DFT results

Calculations on GaBiSe3 [P21/m, #11] with r2SCAN+rVV10 yield a phonon thermal conductivity κ_ph in the direction where it is highest, from the Boltzmann equation with r2SCAN at 300 K of 4.20 W m-1 K-1.
Calculations on Ca5BaO6 [C2/m, #12] with r2SCAN meta-GGA yield a magnetization M of 0.00 μB/atom.
Calculations on Ni2Se [P4/nmm] with r2SCAN meta-GGA yield a ΔH_f of -0.01 eV atom⁻¹.
Calculations on Bi4CdTe7 [P-3m1] with HSE06+D3 yield a magnetization M of 0.00 μB/atom.
With HSE06 hybrid DFT, we obtain for CuYBaSe3 [Cmcm, #63] a computed direct band gap of 2.12 eV, a mass density of 5.61 g/cm3 and an energy above the lowest-energy combination of other phases of -55 meV atom⁻¹.
Calculations on AlLa5Si2O13 [P21/m, #11] with MPB, on r2SCAN with the gap of HSE06 yield a shortest wavelength with anomalous dispersion in a waveguide of 571 nm.
Calculations on CdSrS2 [Pnma, #62] with r2SCAN, without spin-orbit coupling, over all directions yield a m_e* of 0.31 mₑ.
Calculations on Ti2ThO6 [C2/c, #15] with HSE06 hybrid DFT yield a computed E_gap of 4.97 eV.
Calculations on Ga4Cu4Hf3 [Immm, #71] with r2SCAN meta-GGA yield a mass density of 10.49 g/cm3, an energy above the lowest-energy combination of other phases of 4 meV atom⁻¹, an E_coh of 4.61 eV atom⁻¹ and a density of states at the Fermi level of 0.29 per eV per atom.
With r2SCAN with the coupling to phonons, we obtain for RuZr3O [Pnma, #62] a γ (r2SCAN, with SOC correction if any) of 10.77 mJ/(mol K²).
With r2SCAN's bands fitted to HSE06's (with spin-orbit coupling), we obtain for CdMgS2 [P-4m2, #115] an electronic band gap used (HSE06 hybrid functional, spin-orbit effects included) of 3.12 eV.
In the lab, LuAsO4 (I41/amd) shows a volume of 12.53 Å³/atom (diffraction). With r2SCAN meta-GGA, we obtain for LuAsO4 [I41/amd] a volume of 12.6 Å³ per atom.
With r2SCAN, with independent particles, we obtain for Ti6N5 [C2/m, #12] a film k at 193 nm of 1.77, an optical constant n of the film at a wavelength of 193 nm of 2.12 and a thickness needed to block 193 nm light to OD 3 of 59 nm.
With DFT (PBEsol), we obtain for Cr3InMn2Se8 [R-3m, #166] a largest local moment of 3.90 μB, a saturation magnetic polarisation J_s of 0.00 T and an energy change from FM to the most stable non-FM ordering of -26 meV per magnetic atom.
Calculations on alpha-Ta2SrO6 with Boltzmann equation in r2SCAN yield a fractional contribution of intermode tunnelling to κ_ph at T = 300 K from the phonon Boltzmann equation in r2SCAN of 10.83 % and an average relative linewidth ⟨Γ/ω⟩ at 300 K from the r2SCAN phonon Boltzmann equation of 2.01 %.
With r2SCAN meta-GGA, we obtain for Be2Co3B [Cmmm, #65] a ΔH_f of -0.22 eV atom⁻¹.